Q: What does r2SCAN+rVV10 give for PON9 in P21/c?
A: The average electron effective mass is 4.70 m0.

Task: estimate the hybrid DFT (HSE06) result for indium oxide fluoride (InOF) in Fddd.
Answer: calculated bandgap 3.1 eV

Q: What does DFT (r2SCAN) give for Sc2HfGa6 in P6/mmm?
A: The average net Bader charge per Sc atom is 1.40 e, the average net Bader charge per Hf atom is 1.29 e and the average net Bader charge per Ga atom is -0.68 e.

Q: What does DFT (r2SCAN) give for sodium indate (NaInO2) in R-3m?
A: The dE_g/dP is 43.6 meV/GPa, the calculated band gap volume deformation potential is -4.44 eV, the calculated direct band gap deformation potential ∂Eg,dir/∂ln V is -4.85 eV and the hydrostatic bulk modulus is 102 GPa.

Q: What does DFT (r2SCAN) give for wolframite-type magnesium wolframate in P2/c?
A: The shear modulus is 67.1 GPa, the elastic modulus is 175 GPa, the Poisson ratio (ν) is 0.30, the crystal density is 6.89 g/cm^3, the hydrostatic bulk modulus is 148 GPa and the universal anisotropic index is 1.1.
As measured, MgWO4 (P2/c) has a density of 6.89 g/cm³ and a bulk modulus of 144 GPa (single crystal, high-pressure single-crystal diffraction of Macavei and Schulz).

Task: estimate the DFT (r2SCAN) result for CaLa2Cu4Si4 in Immm.
Answer: stiffness matrix element C11 168 GPa, stiffness matrix element C12 51.7 GPa, stiffness matrix element C13 64.6 GPa, stiffness matrix element C22 135 GPa, stiffness matrix element C23 64.7 GPa and stiffness matrix element C33 170 GPa

Q: What does DFT (r2SCAN) give for Sc5Rh6Cu in Immm?
A: The stiffness matrix element C11 is 235 GPa, the stiffness matrix element C12 is 121 GPa, the stiffness matrix element C13 is 110 GPa, the stiffness matrix element C22 is 226 GPa, the stiffness matrix element C23 is 117 GPa and the stiffness matrix element C33 is 235 GPa.

Q: What does DFT (r2SCAN) give for RbNaInF5 in C2/c?
A: The calculated minimum direct band gap is 5.94 eV.

Q: What does hybrid DFT (HSE06) give for ZnMn2O4 in I41/amd?
A: The calculated bandgap is 2.9 eV.
Experiment gives it a band gap of 1.7 eV (spinel, p-type).

Task: estimate the DFT (r2SCAN) result for Ni6GeSi in P4/mmm.
Answer: average volume per atom 11 A^3/atom

Task: estimate the DFT (r2SCAN) result for Ba3Pd4In2 in C2/m.
Answer: bulk modulus 49 GPa

Task: estimate the DFT (r2SCAN) result for AuRu2O3F6 in Cm.
Answer: dE_g/dP 40.2 meV/GPa, calculated band gap volume deformation potential -1.55 eV, logarithmic volume derivative of the magnetic moment -0.16 and hydrostatic bulk modulus 38.7 GPa

Q: What does r2SCAN+rVV10 give for mercurous hydride (HgH) in Fddd?
A: The plasma energy is 1.51 eV, the Fermi velocity vF (rms) is 4.74 ×10⁵ m/s, the electrical resistivity times electron MFP is 127 ×10⁻¹⁶ Ω m², the ħω_p,min is 0.06 eV, the maximum Drude plasma frequency is 2.21 eV and the ρλ product along the best axis is 62.4 ×10⁻¹⁶ Ω m².

Q: What does r2SCAN+U give for Bi5MnFe4O15 in P1?
A: The effective hole mass 14° away from the [110] direction is 4.5 m0 and the effective hole mass 16° away from the [1−10] direction is 17 m0.

Q: What does DFT (r2SCAN) give for Rb7NaBe2O6 in P-1?
A: The E_f is -1.7 eV atom⁻¹.

Task: estimate the hybrid DFT (HSE06) result for K3TlIn2Br6 in C2/m.
Answer: calculated minimum direct band gap 3.51 eV, calculated SOC-corrected band gap 3.41 eV and calculated minimum direct band gap with spin-orbit coupling 3.41 eV

Q: What does hybrid DFT (HSE06) give for Cs3Ce2BiSe6 in C2/m?
A: The calculated minimum direct band gap is 3.32 eV.

Task: estimate the r2SCAN+rVV10 result for BaAgInTe3 in P21/m.
Answer: E_hull 63 meV per atom, crystal binding energy relative to isolated atoms 3.47 eV atom⁻¹, crystal density 6.36 g/cm^3 and ΔHf (incl. SOC) -0.876 eV atom⁻¹

Q: What does DFT (r2SCAN) give for CmCoH6 in R-3m?
A: The E_hull is 0.0 meV per atom, the crystal binding energy relative to isolated atoms is 3.19 eV atom⁻¹, the crystal density is 8.38 g/cm^3, the net magnetisation is 7 μB per formula unit and the ΔHf (incl. SOC) is -0.369 eV atom⁻¹.

Task: estimate the DFT (r2SCAN) result for AgP2 in P21/c.
Answer: E_f -0.1 eV atom⁻¹
Measurements on AgP2 (P21/c) find a formation enthalpy of -0.159 eV/atom (298 K).

Q: What does DFT (r2SCAN) give for Ca11Mn2N10 in Cm?
A: The mean Bader basin volume V_Bader of Ca is 14.1 Å³, the mean Bader basin volume V_Bader of Mn is 17.2 Å³ and the mean Bader basin volume V_Bader of N is 21.4 Å³.

Task: estimate the DFT (r2SCAN) result for Ca4Cu2Al3 in C2/m.
Answer: stiffness matrix element C46 -9.7 GPa

Q: What does DFT (r2SCAN) give for Hf3IrAl3Ge2 in P-62m?
A: The local magnetic moment on Hf is 0.11 μB.

Task: estimate the DFT (r2SCAN) result for Y4Cu3O4S4 in I-42m.
Answer: shear modulus 41.1 GPa, elastic modulus 107 GPa, Poisson ratio (ν) 0.30, crystal density 5.15 g/cm^3, hydrostatic bulk modulus 86.9 GPa and universal anisotropic index 0.58